DFT results

β-Lu2Si2O7, -2.4% [100] uniaxial strain
functional: PBE0@PBE
calculated direct gap E_g,dir: 7.518 eV
measured: unstrained Lu2Si2O7 (C2/m): optical gap 7.15 eV (10 K, exciton peak in synchrotron VUV luminescence excitation)

Sc5InN6 in #10
functional: HSE06
calculated direct gap E_g,dir: 1.549 eV

Ga6AlP2As5 in #8, +0.5% [100] uniaxial strain
functional: PBEsol
calculated direct gap E_g,dir: 0.655 eV

SiGe5N8 in #6, [010], [001] shear strain component = +1.5%
functional: HSE06@PBE
calculated direct gap E_g,dir: 4.031 eV

cubic perovskite PbTiO3
functional: HSEsol
calculated direct gap E_g,dir: 2.732 eV

rutile TiO2 in P42/mnm, at 7.5 GPa
functional: PBEsol
calculated direct gap E_g,dir: 1.834 eV
measured: TiO2 (rutile, P42/mnm) at ambient pressure: smallest direct gap 3.2 eV

HfSiO4 in I41md, at 20 GPa
functional: LDA
calculated direct gap E_g,dir: 3.271 eV

MgZnSnO4 in #74, (001) biaxial strain, ε = +3%
functional: HSE06@PBE
calculated direct gap E_g,dir: 3.300 eV

ZrSiC2 in #156
functional: PBE
calculated direct gap E_g,dir: 1.214 eV

Ti2N2O in #36
functional: GW (G0W0 from PBE)
calculated direct gap E_g,dir: 3.481 eV

Ga2AlBN4 in #6, (001) biaxial strain, ε = -3%
functional: HSE06@PBE
calculated direct gap E_g,dir: 3.344 eV

Li2TaNbO6 in #5, (001) biaxial strain, ε = -0.75%
functional: HSE06@PBE
calculated direct gap E_g,dir: 5.682 eV

Ge2In2O5 in P-3m1
functional: HSE06
calculated direct gap E_g,dir: 1.229 eV

ZnCr2O4 in I41/amd, +1.5% biaxial strain in the (001) plane
functional: LDA
calculated direct gap E_g,dir: 1.038 eV

ScYAl2O6 in #164, (0001) biaxial strain, ε = -3%
functional: PBE
calculated direct gap E_g,dir: 4.291 eV

HgTe in P3221, at 0.5 GPa
functional: HSE06
calculated direct gap E_g,dir: 1.230 eV
measured: HgTe (F-43m) at ambient pressure: band gap 0.0 eV (300 K)

Ge3Si5 in #156, (0001) biaxial strain, ε = -1%
functional: HSE06
calculated direct gap E_g,dir: 1.448 eV

cubic CsCaBr3
functional: GW (G0W0 from LDA)
calculated direct gap E_g,dir: 6.683 eV

HfWO5 in #5, at 8 gigapascals
functional: PBE0@PBE
calculated direct gap E_g,dir: 5.128 eV

Ag2SnBr4Cl2 in I4/mmm
functional: PBEsol
calculated direct gap E_g,dir: 0.936 eV

GaAlN2 in P3m1, +2% biaxial strain in the (0001) plane, other dimensions held
functional: WC
calculated direct gap E_g,dir: 2.319 eV

ScGe2SbTe5 in #156, at 4 gigapascals
functional: r2SCAN
remark: doubtful: the gap is so narrow that the bands may be crossed or inverted
calculated direct gap E_g,dir: 0.085 eV

KMgAs in #129
functional: HSE06@PBE
calculated direct gap E_g,dir: 1.809 eV

GaAl2As3 in #44, at 4.5 gigapascals
functional: HSE06@PBE
calculated direct gap E_g,dir: 2.376 eV

Cu2InAlO4 in #164
functional: GW (G0W0 from PBEsol)
calculated direct gap E_g,dir: 2.614 eV

HfZr3O8 in #12, -4.5% [010] uniaxial strain
functional: PBE0@PBE
calculated direct gap E_g,dir: 6.218 eV

Pb2ZrSnO6 in #99
functional: r2SCAN
calculated direct gap E_g,dir: 3.105 eV

CaBaH4 in #187, constrained to the CaPbH4 lattice
functional: PBEsol
calculated direct gap E_g,dir: 1.710 eV

Cd4SeTe3 in #121
functional: HSE06@PBE
calculated direct gap E_g,dir: 1.267 eV

SnGeO4 in #65, (001) biaxial strain, ε = -2%
functional: GW (G0W0 from PBE)
calculated direct gap E_g,dir: 2.947 eV

TlI-type TlCl in Cmcm
functional: HSE03
calculated direct gap E_g,dir: 3.220 eV
measured: TlCl (CsCl structure, Pm-3m): smallest direct gap 3.41 eV (4.2 K, X6+ to X6-)

CSi3 in R3
functional: PBEsol
calculated direct gap E_g,dir: 0.739 eV